Computed values

When Rb3Sr2PaS6 (space group C2/m) is calculated with HSE06 hybrid DFT, the calculated direct band gap is 3.46 eV, the calculated electronic band gap E_g with SOC included is 3.35 eV and the calculated minimum direct band gap with spin-orbit coupling is 3.35 eV. When La2TiS5 (space group No. 62) is calculated with HSE06 hybrid DFT, the calculated direct band gap is 1.64 eV and the calculated electronic band gap E_g with SOC included is 1.63 eV. When Rb2NiSb2 (space group No. 63) is calculated with HSE06 hybrid DFT, the calculated direct band gap is 1.45 eV, the calculated electronic band gap E_g with SOC included is 1.21 eV and the calculated minimum direct band gap with spin-orbit coupling is 1.45 eV. We ran HSE06 hybrid DFT on BaLaAgO3 (space group No. 11) and found that its calculated direct band gap is 4.16 eV and its calculated electronic band gap E_g with SOC included is 4.04 eV. We ran HSE06 hybrid DFT on Na2CaNpF8 (space group No. 119) and found that its calculated direct band gap is 4.14 eV. We ran r2SCAN meta-GGA on BaAl2O4 (space group No. 19) and found that its calculated direct band gap is 4.82 eV. In the lab, BaAl2O4 (P63) shows an optical gap of 6.5 eV (roughly, at 10 K, by ultraviolet excitation spectroscopy, on a powder). When EuSb2O4Cl (space group P4/mmm) is calculated with HSE06 hybrid DFT, the calculated direct band gap is 2.11 eV. When Rb3Sm(BO3)2 (space group No. 164) is calculated with HSE06 hybrid DFT (remark: 4f levels left out), the calculated direct band gap is 4.37 eV. When Ca2MnF6 (space group No. 136) is calculated with HSE06 hybrid DFT, the calculated direct band gap is 5.59 eV. We ran HSE06 hybrid DFT on Cs2NaMnO4 (space group P21/m) and found that its calculated direct band gap is 3.60 eV. When Li2Si2O5 (space group No. 37) is calculated with HSE06 hybrid DFT, the calculated direct band gap is 7.24 eV and the calculated electronic band gap E_g with SOC included is 7.13 eV. We ran HSE06 hybrid DFT on BaSiTeO6 (space group No. 149) and found that its calculated direct band gap is 5.50 eV, its calculated electronic band gap E_g with SOC included is 5.29 eV and its calculated minimum direct band gap with spin-orbit coupling is 5.49 eV.